Simulation summary

| Compound | Symmetry | Case | Theory | Remark | Result | experiment |
|---|---|---|---|---|---|---|
| CaCuOS | Pmmm | at 4.5 GPa | PBE | - | a 3.559 Å; unit cell dimension b 4.065 Å; unit cell dimension c 4.373 Å; ρ_calc 3.982 g/cm³; mean distance to the closest neighbouring atom 2.238 Å; shortest Cu–X distance (X in the first shell) 2.032 Å | - |
| Li2GeMoO6 | R-3 | - | optB88-vdW | without LO-TO splitting | top zone-centre optical mode 824 cm⁻¹ | - |
| intermetallic RuAg | P4/mmm | - | PBEsol | - | E_f 0.66 eV per atom | - |
| trigonal Te | P3121 | +2.4% biaxial strain in the (0001) plane, other dimensions held | PBE+D3(BJ) | - | mean distance to the closest neighbouring atom 2.907 Å; shortest Te–X distance (X in the first shell) 2.907 Å; maximum distance from Te to its first-shell neighbors 2.907 Å | - |
| B2 RbI | - | -2% biaxial strain in the (001) plane | PBEsol | - | ρ_calc 4.418 g/cm³; mean distance to the closest neighbouring atom 3.730 Å; shortest Rb–X distance (X in the first shell) 3.730 Å; maximum distance from Rb to its first-shell neighbors 3.730 Å; strain component in the direction normal to (001) 0.835 % | unstrained RbI (NaCl type, Fm-3m): density 3.55 g/cm³ |
| Pb2BiNbO6 (lead bismuth niobium oxide) | Pmm2 | - | HSE06@PBE | - | calculated minimum direct band gap 2.550 eV | - |
| VFeIrGe (vanadium iron iridium germanide) | F-43m | on the lattice of VFeCoGe | LDA | - | magnetization M 0.44 μB per atom | - |
| wurtzite CdTe | P63mc | - | GW (G0W0@PBE) | - | calculated bandgap 1.53 eV | CdTe (P63mc): band gap 1.47 eV (film, UV-Vis absorption) |